First-principles data

HfGa7 (Fm-3m), Si substituting for Ga (next to 12 Ga), 1 in 28 by DFT-LDA => density of electronic states g(E) within roughly 0.4 eV on either side of the Fermi level 0.468 states/eV per atom
AgZnPS4 (I-4) by PET-OMat-S+D3(BJ) (machine-learned potential) => atomic volume 21.5 Å³/atom [observed: AgZnPS4 (Pna21): volume = 20.59 Å³/atom (diffraction)]
NpB6 (P4/mmm), neutral Np vacancy, 28-atom cell by BEEF-vdW (remark: doubtful: the moment doesn't fit the electron count, so bands are partly filled on this k-mesh) => net spin magnetic moment per cell 4.314 Bohr magnetons, max. atomic spin moment ms 3.869 Bohr magnetons
ZrSHBr (R3m) by HSE06+D3(BJ) => calculated minimum direct band gap 3.021 eV
Si4C (R-3m), (11-20) face, 5.2 Å thick film by r²SCAN => average nearest-neighbour interatomic distance 2.037 Å, vertical distance between the film's topmost and bottommost nuclei 4.569 Å, separation of the closest pair of atoms 1.798 Å
strontium calcium palladium antimonide Sr2CaPd4Sb3 (P-4m2), neutral Pd vacancy (site 3 of 3), 30-atom host supercell, chemical potentials taken from the elemental phases by r2SCAN+SOC (remark: doubtful: it includes the strain energy of another functional's geometry) => ΔEf 0.85 eV
TiPdGe (P31m), V substituting for Ti, 1 in 9 by MACE-MPA-0 (machine-learned potential) => ΔE_sub 1.06 eV
intermetallic Sc4Pt3Ga (R-3m), (11-20) face, 4.6 Å thick film by PET-OMat-S (machine-learned potential) => E_surf 1.07 J/m²
sodium lithium copper arsenide Na10LiCuAs4 (P2/m) by PET-MAD-S 1.6 (machine-learned potential) => atomic volume 22.9 Å³/atom
intermetallic Mg2MnPd3 (P-3m1), (10-10) face, 11.4 Å thick film by GGA-PBEsol (remark: not the ground state; doubtful: the result may have an error that comes from the set-up or the analysis) => max. atomic spin moment ms 4.172 Bohr magnetons
intermetallic Y2PdGa (P2_1/m), neutral Pd vacancy, 32-atom host supercell, chemical potentials taken from the elemental phases by PET-OMat-S (machine-learned potential) => ΔEf 2.37 eV
indium gallium aluminum selenide In2GaAlSe6 (C2/c), (001) face, 7.9 Å thick film by HISS => calculated minimum direct band gap 2.677 eV
intermetallic Zr2ZnGa3 (R-3m), neutral Zr vacancy, simulation box of 24 atoms by r²SCAN => density of electronic states g(E) within roughly 0.4 eV on either side of the Fermi level 0.406 states/eV per atom
niobium cobalt arsenide Nb4CoAs (P4/mcc), neutral Co on the Nb site, simulation box of 24 atoms by r²SCAN => mean radial shift ⟨Δr⟩ of the defect's first neighbours (negative if inward) -0.067 Å, maximum displacement of a host atom from its unrelaxed position 0.152 Å
Ag2CoAlF7 (Imma) by GGA-PBEsol => max. atomic spin moment ms 2.622 Bohr magnetons
cadmium mercury sulfide CdHgS2 (R-3m), (10-10) face, 7.1 Å thick film by r2SCAN+D3(BJ) => electron affinity χ 4.62 eV